Calculated properties

Q: What does GFN1-xTB (tight binding) give for ordered Ge0.125Si0.875 [Pm, no. 6] (+3% shear strain between [010] and [100]) (remark: without LO-TO splitting)?
A: The highest phonon wavenumber at q = 0 (without LO–TO splitting) is 445 1/cm.

Q: What does PET-OMAD-S (machine-learned potential) give for C40 MoSi2 (+2.4% biaxial strain in the (0001) plane) (remark: without LO-TO splitting)?
A: The highest phonon wavenumber at q = 0 (without LO–TO splitting) is 408 1/cm.
As measured, unstrained MoSi2 (I4/mmm) has a highest zone-centre phonon of 440 cm⁻¹ (Raman scattering).

Q: What does PBE give for ordered Si0.5Ge0.5 [Imm2, no. 44] (+1% biaxial strain in the (001) plane) (remark: without LO-TO splitting)?
A: The highest phonon wavenumber at q = 0 (without LO–TO splitting) is 456 1/cm.
As measured, Si0.5Ge0.5 (diamond-type random alloy, Fd-3m) has a highest zone-centre phonon of 490 cm⁻¹ (film, 300 K, Raman scattering).

Task: estimate the PBEsol result for ordered Sn0.5Ge0.5O2 [Cmmm, no. 65] (remark: without LO-TO splitting).
Answer: highest phonon wavenumber at q = 0 (without LO–TO splitting) 774 1/cm

Task: estimate the rev-vdW-DF2 result for delta′-Al3Li (+6.75% shear strain between [001] and [110]) (remark: without LO-TO splitting).
Answer: highest phonon wavenumber at q = 0 (without LO–TO splitting) 403 1/cm

Q: What does PET-OMat-S (machine-learned potential) give for RuGe [Pm-3m, no. 221] (+2.4% uniaxial strain along [001], other dimensions held) (remark: without LO-TO splitting)?
A: The highest phonon wavenumber at q = 0 (without LO–TO splitting) is 145 1/cm.

Task: estimate the PBE+D3(BJ) result for SnIn [P6_3/mmc, no. 194] (remark: without LO-TO splitting).
Answer: highest phonon wavenumber at q = 0 (without LO–TO splitting) 123 1/cm

Task: estimate the PBEsol result for Mg2CaAs2 [P-3m1, no. 164] (remark: without LO-TO splitting).
Answer: highest phonon wavenumber at q = 0 (without LO–TO splitting) 278 1/cm

Task: estimate the PBE result for chalcopyrite AlLiTe2 (remark: without LO-TO splitting).
Answer: highest phonon wavenumber at q = 0 (without LO–TO splitting) 329 1/cm

Q: What does PBEsol give for As3Sb [Pm, no. 6] (at 2 GPa) (remark: without LO-TO splitting)?
A: The highest phonon wavenumber at q = 0 (without LO–TO splitting) is 209 1/cm.

Task: estimate the MACE-MPA-0 (machine-learned potential) result for RuTiO3 [R3c, no. 161] (remark: without LO-TO splitting).
Answer: highest phonon wavenumber at q = 0 (without LO–TO splitting) 537 1/cm

Q: What does r²SCAN give for GeSi2 [P-3m1] (+2% biaxial strain in the (0001) plane, other dimensions held) (remark: without LO-TO splitting)?
A: The highest phonon wavenumber at q = 0 (without LO–TO splitting) is 486 1/cm.